Simulation summary

Formula; Space group; System; Theory; Remark; Result; measured
RbCaBr₂I; Pmma; [001] axis strained uniaxially by -2.4%; PET-OMat-S+D3(BJ) (machine-learned potential); -; average volume per atom 38.6 Å³ per atom; -
Hf₄Mo₂BN; P3̄m1; pressure: 16 GPa; PBE; -; average volume per atom 14.8 Å³ per atom; -
hafnium zirconium oxide (Hf₃ZrO₈); P4̄m2; biaxially strained by -1.5% in the (100) plane; PBE; -; "strain energy 4.664 meV/atom; average in-plane stress (tensile positive) -4.312 GPa"; -
AsB₃O₆; C2; -; r²SCAN; -; average volume per atom 10.7 Å³ per atom; -
GaB₃N₂P₂; P3m1; at the lattice parameters of AlB₃N₂P₂; LDA; -; harmonic mean of the directional hole effective masses 0.919 m0; -
polar orthorhombic ZrO₂; -; [001] axis strained uniaxially by +2.4%; HSE06@PBE; -; calculated Eg^dir 5.912 eV; unstrained ZrO2 (monoclinic, P21/c): smallest direct gap = 5.3 eV (electron energy loss spectroscopy)
In2GaAlS6; R3; -; PBE; doubtful: it includes the strain energy of another functional's geometry; ΔHf -0.63 eV per atom; -
Sr2HfZrO6; Fm-3m; at 15 GPa; PBE; -; calculated Eg^dir 3.781 eV; -